DFT results

Compound, Space group, System, Theory, Remark, Result, measured
LiSbTe2, #166, -1% equibiaxial strain in (0001), PET-OMAD-S (machine-learned potential), -, atomic volume 26.9 Å³ per atom, -
GaAlAsSb, R3m, -, DFT-PBEsol, -, calculated direct band gap 0.380 eV, -
CuGe2Zn3O6, #99, -, rev-vdW-DF2, -, lattice parameter a 3.866 Å; c lattice constant 11.11 Å; volumetric mass density 5.009 g cm⁻³; average nearest-neighbor distance 2.033 Å; minimum distance from O to its nearest neighbors 1.964 Å; largest O–ligand distance in the first coordination shell 2.162 Å, -
cadmium telluride, -, -, DFT-PBE, -, atomic volume 35.9 Å³ per atom, volume = 34.01 Å³/atom (diffraction)
VReSe2S2, -, "sheet, -0.5% in-plane uniaxial strain perpendicular to the shortest lattice vector", PET-OMAD-S+D3(BJ) (machine-learned potential), -, strain energy 0.167 meV per atom; uniaxial stress as force per unit width (positive for tension) -0.440 N/m, -
β-silicon nitride, -, at p = 9 GPa, DFT-PBEsol, -, atomic volume 10.1 Å³ per atom, "Si3N4 (P63/m) at ambient pressure: volume = 10.40 Å³/atom (295 K, diffraction)"
InAlPBi, #160, -, DFT-PBEsol, -, formation energy from the elements -0.07 eV atom⁻¹, -
Sn5MgO6, P4mm, -, r2SCAN+rVV10, -, lattice parameter a 3.819 Å; c lattice constant 14.23 Å; volumetric mass density 5.710 g cm⁻³; average nearest-neighbor distance 2.154 Å, -
Mn2NF, #166, -, MACE-MPA-0 (machine-learned potential), not the ground state; without LO-TO splitting, ω_max(Γ) 510 cm^-1, -
Ga6AlN3As4, #160, -, DFT-PBEsol, -, atomic volume 17.5 Å³ per atom, -
Co2Cu3Al5, P4/mmm, -, DFT-r2SCAN, -, atomic volume 12.3 Å³ per atom, -
TaWMo6, #6, -0.5% equibiaxial strain in (001), PET-OMAD-S (machine-learned potential), -, atomic volume 15.6 Å³ per atom, -
elemental silver, -, -, revPBE, -, "density of electronic states g(E) within roughly 0.2 eV on either side of the Fermi level 0.261 states/eV per atom; average Fermi velocity 14.28 10⁵ m/s; Drude ħω_p (rms average over x, y and z) 9.236 eV; orientation-averaged ρλ product 8.361 10⁻¹⁶ Ω m²", "plasma energy = 9.1 eV (300 K, infrared Drude fit)"
FeCo6Pt7, #123, -1% equibiaxial strain in (001), DFT-PBE, -, density of electronic states g(E) within roughly 0.4 eV on either side of the Fermi level 1.102 states/eV per atom; DOS spin polarization near EF -57.97 %; highest spin magnetic moment among all atomic sites 2.959 μ_B; strain energy 2.798 meV per atom; mean in-plane stress (negative in compression) -3.472 GPa, -
Zr8C3N5, #12, "C2/m chemical order, 54% hetero-pairs", WC, doubtful: it includes the strain energy of another functional's geometry, energy per atom referenced to the Cm atomic arrangement -9.676 meV per atom, -
RbAu4In2, #140, -0.8% uniaxial deformation along [001], DFT-PBEsol, -, density of electronic states g(E) within roughly 0.4 eV on either side of the Fermi level 0.358 states/eV per atom; strain energy 0.678 meV per atom; uniaxial stress (tension positive) -1.169 GPa, -
In3GaP3Bi, Pmm2, -, DFT-PBE, -, density of electronic states g(E) within roughly 0.2 eV on either side of the Fermi level 0.056 states/eV per atom, -
RuIr, #123, +2.25% [001]/[110] shear strain, MACE-MPA-0 (machine-learned potential), -, strain energy 6.599 meV per atom; σ_shear 6.600 GPa, -
Pd3Au3Sn2, #25, -1.6% equibiaxial strain in (001), r2SCAN+rVV10, -, density of electronic states g(E) within roughly 0.2 eV on either side of the Fermi level 0.389 states/eV per atom, -
V2Ni3P2O14, #2, -, PBE+U, -, lattice parameter a 4.863 Å; lattice parameter b 7.629 Å; c lattice constant 8.040 Å, -
Tl2CdSnTe4, I-42m, "+1.5% uniaxial strain along [110], other dimensions held", DFT-PBE, -, average nearest-neighbor distance 3.037 Å; minimum distance from Tl to its nearest neighbors 3.655 Å; largest Tl–ligand distance in the first coordination shell 3.762 Å, -
yttrium indium oxide, #161, -, DFT-PBE, -, "ε∞ (isotropic average) 4.422; n_avg (long-wavelength limit, mean over directions) 2.103; birefringence (ne − no) -0.055", -
YVCoAu, #38, at p = 10 GPa, DFT-PBEsol, -, density of electronic states g(E) within roughly 0.2 eV on either side of the Fermi level 0.704 states/eV per atom; average Fermi velocity 2.182 10⁵ m/s, -
Pt2AgZn, Pmmm, -, PET-MAD-S 1.6 (machine-learned potential), without LO-TO splitting, ω_max(Γ) 189 cm^-1, -
TaNb2N3, #38, +2% uniaxial deformation along [100], DFT-PBEsol, -, density of electronic states g(E) within roughly 0.4 eV on either side of the Fermi level 0.192 states/eV per atom, -
aluminum nitride, -, "sheet, ε_biax = +1.6% in plane", DFT-PBE, -, minimum optical phonon frequency ω_min at the Γ point (imaginary modes negative) 418.3 cm^-1, -
V6PN2, #163, -, MS2, doubtful: it includes the strain energy of another functional's geometry, energy per atom referenced to the P312 atomic arrangement 6.970 meV per atom, -
inverse spinel magnesium gallate, #74, -, DFT-PBE, -, Debye temperature ΘD from the average sound velocity 631.1 K, -
AlGa5N6, #8, -, DFT-PBE, -, me* 0.18 m0, -
PdFe, #166, -, MACE-MPA-0 (machine-learned potential), without LO-TO splitting, ω_max(Γ) 225 cm^-1, -
GdNi4Si2, #136, -, PBE+U, -, lattice parameter a 7.241 Å; c lattice constant 3.641 Å, -
lithium niobite, #194, at p = 4.5 GPa, PBE+SOC, -, calculated direct band gap 1.604 eV, -